| Formula | Space group | Case | measured | Theory | Calculated band gap [eV] |
|---|---|---|---|---|---|
| Ba2ZrSnO6 | P4/mmm | - | BaZr0.5Sn0.5O3 (alloy, Pm-3m): band gap 4.2 eV (UV-vis diffuse reflectance at room temperature) | r2SCAN | 4.06 |
| trigonal C1 Ge5 | P3m1 | - | - | PBEsol | 0.00 |
| monoclinic Al4 As1 P3 | Cm | - | - | PBE0@PBE | 3.18 |
| niobium | - | (110)-cut slab, around 9 angstroms thick, outermost niobium swapped out for silver | - | PBE | 0.00 |
| AuCu3-type ScIn3 | Pm-3m | (111) surface, 10.3 Å film | - | revPBE | 0.00 |
| rocksalt strontium sulfide | Fm$\bar{3}$m | - | band gap 4.1 eV (298 K) | HSE06 | 3.47 |
| tetragonal Ba4 Hf2 O12 Sn1 Zr1 | I4/mmm | - | - | PBE0@PBE | 6.26 |
| orthorhombic As1 Ga4 P3 | Amm2 | - | GaP0.75As0.25 (alloy, F-43m): band gap 2.12 eV (300 K, indirect, single-crystal epitaxial film, optical measurement) | LDA | 1.21 |